First-principles data

At the PBEsol level, FeNiPd₂ (P4/mmm) (+2% equibiaxial strain in (001)) shows a density of states within about 0.2 eV of the Fermi energy of 0.860 states/eV per atom, an avg. Fermi velocity v_F of 2.763 10⁵ m/s, a DOS spin polarization near E_F of -66.35 %, a largest local spin magnetic moment μ_spin of 3.167 μ_B, an E_MAE (easy axis > 0) of -0.064 meV/atom and a magnetocrystalline anisotropy energy density (positive for an easy axis) of -0.776 MJ/m³.
At the PET-OMat-S (machine-learned potential) level, scheelite-type barium molybdate (-1.5% equibiaxial strain in (001)) shows an E_strain of 2.385 meV/atom and an average in-plane stress (tensile positive) of -1.483 GPa.
At the SevenNet-0 (machine-learned potential) level, Cd₃Mg₃S₂Se₄ (P3m1) (remark: without LO-TO splitting) shows an ω_max(Γ) of 319 cm⁻¹.
At the PET-MAD-S 1.6 (machine-learned potential) level, Ba₂Cu₂HfS₅ (C2/m) (remark: without LO-TO splitting) shows an ω_max(Γ) of 326 cm⁻¹.
At the WC level, L12 TiCo3 (Pm-3m) (-3% biaxial strain in the (110) plane) shows a net magnetic moment μ of 0.0 μ_B/atom.
At the PBEsol level, Co₇Fe (Fm-3m) (-2% equibiaxial strain in (001)) shows a net magnetic moment μ of 1.7 μ_B/atom.
At the rev-vdW-DF2 level, W2Pt2S3Se5 (Pm) shows an optical reflectance for 589 nm light of 45.63 %, a refractive index n (λ = 589 nm) of 3.861, an imaginary part of the refractive index at 589 nm of 2.185, a refractive index n (λ = 193 nm) of 1.907 and an imaginary part of the refractive index at 193 nm of 2.022.
At the WC level, bismuth iridate pyrochlore shows a density of states within about 0.4 eV of the Fermi energy of 0.349 states/eV per atom.
At the PET-MAD-S 1.6 (machine-learned potential) level, InGaAsSb (P4/mmm) shows an elastic stiffness c44 of 10.47 GPa, a ν_H of 0.323, a v_L (polycrystal) of 3.683 km s⁻¹, an aggregate shear-wave velocity V_S of 1.883 km s⁻¹ and a Debye temperature Θ_D from the average sound velocity of 219.0 K.
According to HSE06, Br₂HK (I4/mcm) (under +4.5% shear between [001] and [100]) has a calculated minimum direct band gap of 5.563 eV, a harmonic average of the effective mass of holes over crystal directions of 1.095 mₑ, an E_strain of 0.776 meV/atom and a shear component of the stress tensor of 0.189 GPa.
According to PBEsol, Bi₂OYb₄ (I4/mmm) (remark: doubtful) has an ε_s of 38.
At the PBEsol level, Ag₇Cu (Fm-3m) shows an E_f of 0.0 eV per atom.
In the lab, unstrained MgF2 (P42/mnm) shows a band gap of 12.2 eV. At the r2SCAN level, rutile magnesium fluoride (P4₂/mnm) ((001) in-plane biaxial strain of -3%, no out-of-plane cell relaxation) shows a calculated bandgap of 8.5 eV.
At the LDA level, Mn₄Sb₃Sn (P-6m2) (120° spin spiral) (remark: doubtful) shows a relative total energy (ferromagnetic start = 0) of 34.83 meV per Mn atom.
At the r2SCAN level, Au₂Ga₂Mg₂Zr (R-3m) shows an E_f of -0.5 eV per atom.
According to PET-MAD-S 1.6 (machine-learned potential), a 2D form of GeSe₆Sn₂ (biaxially strained in plane by -0.5%) has an E_strain of 0.581 meV/atom and an average in-plane stress (tensile positive) of -0.461 N/m.
At the PBEsol level, S₆SeTeZn₈ (Pm) shows a calculated bandgap of 0.6 eV.
According to PET-MAD-S 1.6 (machine-learned potential), CdMg₂S₄Zn (Cm) has a G_Hill of 22.16 GPa, an E_Hill of 59.50 GPa, a ν_H of 0.343, a v_L (polycrystal) of 5.314 km s⁻¹, an aggregate shear-wave velocity V_S of 2.600 km s⁻¹ and a Debye temperature Θ_D from the average sound velocity of 308.2 K.
At the HSE06+D3(BJ) level, 2H-niobium diselenide ([11-20] axis strained uniaxially by +2%) shows a density of states within about 0.2 eV of the Fermi energy of 0.733 states/eV per atom, an E_strain of 2.874 meV/atom and a uniaxial stress (+ tensile, − compressive) of 2.631 GPa.
According to PBEsol, Co₂Cu₂Ti₃ (I4/mmm) (pressurized to 9 GPa) has a cell parameter a of 2.935 Å, a unit-cell parameter c of 19.87 Å, a theoretical density of 7.537 g/cm3, an avg. NN distance r_NN of 2.482 Å, a shortest center-to-vertex distance in the Co coordination polyhedron of 2.458 Å and a longest Co–neighbour distance in the first coordination sphere of 2.935 Å.
At the r2SCAN+SOC level, CaInIrSn (Cmc2₁) (pressurized to 2 GPa) shows a calculated bandgap of 0.0 eV.
At the r2SCAN level, CdZnO2 (P3m1) (-1% uniaxial strain along [1-100]) shows an average strain perpendicular to the loading direction of 0.369 %.
According to rVV10, C₃H₈ClNO₄ (P2₁/c) has a calculated bandgap of 5.7 eV.
At the SevenNet-0 (machine-learned potential) level, Bi₂Li₃Y (P-3m1) shows a V/N of 23 Å³/atom.
According to HSE06, HfZrIr2Co2In2 (P-4m2) has an E_f of -0.7 eV per atom.
At the PBEsol level, Cr5Ni3 (Cmmm) shows a V/N of 11 Å³/atom.
At the PBEsol level, H₈SnSr₂ (C2/m) (+1% equibiaxial strain in (001)) shows a V/N of 14 Å³/atom.
According to LDA, Al₇As₃Bi₄ (R3m) (remark: doubtful: it includes the strain energy of another functional's geometry) has an E_f of -0.1 eV per atom.
According to HSE06, Ba2NiPtO6 (P3m1) has a calculated minimum direct band gap of 2.448 eV.
At the HSE06 level, Cu₂IrSc₄Zn (R-3m) shows an E_f of -0.6 eV per atom.
In the lab, In8IrLa2 (P4/mmm) shows a volume of 24.79 Å³/atom (293 K, diffraction). According to PBEsol, In₈IrLa₂ (P4/mmm) has a V/N of 24 Å³/atom.
According to r2SCAN0, BeZn3TeS3 (Imm2) (Cm order with 42% unlike pairs) has a median optical transition energy E_med of 7.854 eV.